{"formula": "NiPt4S5", "sg": "P42/mmc", "xc": "HSE", "computed min. direct gap [eV]": 1.51}
{"formula": "Cu2Ta4O11", "sg": "P1", "xc": "r²SCAN+U", "computed min. direct gap [eV]": 2.23}
{"formula": "eulytite (bismuth orthosilicate)", "experiment": "optical gap = 4.35 eV (single crystal, transmission cut-off wavelength)", "xc": "HSE", "computed min. direct gap [eV]": 5.40}
{"formula": "ScS2", "sg": "C2/m", "xc": "HSE", "computed min. direct gap [eV]": 2.39}
{"formula": "Li2ZnSnTe4", "sg": "I-4", "xc": "HSE", "computed min. direct gap [eV]": 2.01}
{"formula": "GeMoN4", "sg": "R3m", "xc": "r²SCAN", "computed min. direct gap [eV]": 1.79}
{"formula": "NaBi4Mg2O4F9", "sg": "Cmc21", "xc": "HSEsol", "computed min. direct gap [eV]": 4.42, "mass density [g/cm^3]": 7.39, "E_compound − E_competing phases [meV per atom]": -2}
{"formula": "Cu3WSbTe3", "sg": "R3m", "xc": "r²SCAN", "computed min. direct gap [eV]": 1.08}
{"formula": "Sr4Bi3PaO12", "sg": "P-1", "xc": "HSE", "computed min. direct gap [eV]": 1.30, "mass density [g/cm^3]": 7.39}
{"formula": "Ba3SiO", "sg": "P63/m", "experiment": "Ba3SiO (orthorhombic inverse perovskite, Pnma): band gap = 0.62 eV (ceramic, 300 K, diffuse reflectance)", "xc": "HSE", "computed min. direct gap [eV]": 1.13, "computed fundamental gap including spin–orbit effects [eV]": 1.11}
{"formula": "TiSn2SiO6", "sg": "R3m", "xc": "HSE", "computed min. direct gap [eV]": 2.24, "computed fundamental gap including spin–orbit effects [eV]": 1.72, "mass density [g/cm^3]": 6.08, "E_compound − E_competing phases [meV per atom]": 312}
{"formula": "scandium oxide", "sg": "C2/m", "experiment": "Sc2O3 (cubic, Ia-3): band gap = 6.0 eV, density = 3.864 g/cm³ (298 K)", "xc": "PBE0", "computed min. direct gap [eV]": 6.52, "mass density [g/cm^3]": 3.82}
{"formula": "bismuth selenobromide", "sg": "Pnma", "experiment": "BiSeBr (Pnma): smallest direct gap = 1.54 eV (film, room-temperature photoluminescence peak)", "xc": "HSE", "computed min. direct gap [eV]": 2.37}
{"formula": "Cs4Mg3Cl10", "sg": "Cmce", "xc": "HSE", "computed min. direct gap [eV]": 6.46, "computed fundamental gap including spin–orbit effects [eV]": 6.42}
{"formula": "ZnTiMoO6", "sg": "R3", "xc": "r²SCANh", "computed min. direct gap [eV]": 4.22, "mass density [g/cm^3]": 4.84}
{"formula": "FeV2O6", "sg": "C2/c", "xc": "r²SCAN+U", "computed min. direct gap [eV]": 1.10}
{"formula": "NaAlSi8(CN2)6N8", "sg": "P2", "xc": "PBE0", "computed min. direct gap [eV]": 6.49, "mass density [g/cm^3]": 2.14, "E_compound − E_competing phases [meV per atom]": 84}
{"formula": "CdSi7P2", "sg": "I-4m2", "xc": "HSE", "computed min. direct gap [eV]": 0.55}
{"formula": "RbNaSnSbBr", "sg": "R3m", "xc": "HSE06+D3", "computed min. direct gap [eV]": 1.67, "mass density [g/cm^3]": 4.45}
{"formula": "RbGaSi7P2", "sg": "Pm", "xc": "HSE", "computed min. direct gap [eV]": 1.10, "mass density [g/cm^3]": 2.90, "E_compound − E_competing phases [meV per atom]": 34}
{"formula": "ordered Mg0.2Zn0.8Se", "sg": "P3m1", "xc": "HSE", "computed min. direct gap [eV]": 2.51, "computed fundamental gap including spin–orbit effects [eV]": 2.37}
{"formula": "NiPdP4", "sg": "P-1", "xc": "HSE", "computed min. direct gap [eV]": 1.27}
{"formula": "LiNdO2", "sg": "P21/c", "xc": "HSE", "remark": "4f levels left out", "computed min. direct gap [eV]": 5.33}
{"formula": "CuAlF5", "sg": "C2/c", "xc": "r²SCAN+U", "computed min. direct gap [eV]": 3.63}
{"formula": "Zn4SbPI2", "sg": "I-42m", "xc": "HSE", "computed min. direct gap [eV]": 2.36}
{"formula": "InTaO2F2", "sg": "P4/mmm", "xc": "HSE", "computed min. direct gap [eV]": 4.23, "computed fundamental gap including spin–orbit effects [eV]": 3.09, "mass density [g/cm^3]": 6.08, "E_compound − E_competing phases [meV per atom]": 99}
{"formula": "cesium tetramolybdate", "sg": "P6_3", "xc": "r²SCAN+U", "computed min. direct gap [eV]": 3.22, "computed fundamental gap including spin–orbit effects [eV]": 3.18}
{"formula": "Tl2ZrTa2WO11", "sg": "P-1", "xc": "HSE", "computed min. direct gap [eV]": 2.85}
{"formula": "CsGa2SbTe2", "sg": "P-4m2", "xc": "HSE", "computed min. direct gap [eV]": 0.97, "computed fundamental gap including spin–orbit effects [eV]": 0.74}
{"formula": "CsTlBa2V2O8", "sg": "P2_1", "xc": "HSE", "computed min. direct gap [eV]": 5.07, "computed fundamental gap including spin–orbit effects [eV]": 4.73}
{"formula": "MgBe3Se4", "sg": "I-42m", "xc": "HSE", "computed min. direct gap [eV]": 3.51, "computed fundamental gap including spin–orbit effects [eV]": 3.36}
{"formula": "Sr2BiBr", "sg": "R-3m", "xc": "HSE", "computed min. direct gap [eV]": 1.14}